Calculated properties

At the LDA level, Ga2Al4P3Sb3 (#156) shows a calculated band gap of 0.0 eV. According to HSEsol+SOC, 2H-TaS2 (P63/mmc) (-1.5% uniaxial strain along [1-100]) has a calculated band gap of 0.0 eV. At the OFR2 level, Mg6CuAl intermetallic (#38) shows a calculated band gap of 0.0 eV. At the BLYP level, ordered Ba0.25Sr0.75ZnIn (#6) shows a calculated band gap of 0.0 eV. At the PBEsol+D3(BJ) level, Rb2SICl3Br2 (#42) (on the lattice of Cs2SICl3Br2) shows a calculated band gap of 1.3 eV. According to revTPSS, CaY2Pt2Au intermetallic (#107) has a calculated band gap of 0.0 eV. According to SOGGA11-X, 2H-silicon carbide (#186) (+1% uniaxial strain along [11-20]) has a calculated band gap of 5.1 eV. When unstrained SiC (2H, P63mc) is measured, the band gap is 3.3 eV (298 K, indirect, approximate). According to PBEsol, C54 TiGe2 (Fddd) (-1% biaxial strain in the (001) plane) has a calculated band gap of 0.0 eV. When unstrained TiGe2 (Fddd) is measured, the band gap is 0 eV (metallic, no gap). At the DD-r2SCANH level, BaSr2ZnSi2O8 (#164) (-2.25% biaxial strain in the (11-20) plane) shows a calculated band gap of 8.3 eV. According to mTASK, alpha-mercury sulfide has a calculated band gap of 2.4 eV. When it is measured, the band gap is 2.0 eV (hexagonal, 300 K). At the TASK level, Mg3ZnSe4 (R-3m) shows a calculated band gap of 2.4 eV. At the PBEsol level, ordered MgSe0.5Te0.5 (#160) shows a calculated band gap of 1.7 eV. According to HSEsol, zirconium niobium carbide (ZrNb2C) (#65) has a calculated band gap of 0.0 eV. At the HSE06 level, Zr4Ge2CN (#164) shows a calculated band gap of 0.0 eV. At the DD-RSH-CAM level, ordered Cd0.2Zn0.8Te (#156) (-2% biaxial strain in the (0001) plane) shows a calculated band gap of 2.1 eV. At the HSE06 level, wakefieldite (yttrium orthovanadate) shows a calculated band gap of 4.4 eV. Experimentally, it has a band gap of 3.78 eV (optical absorption).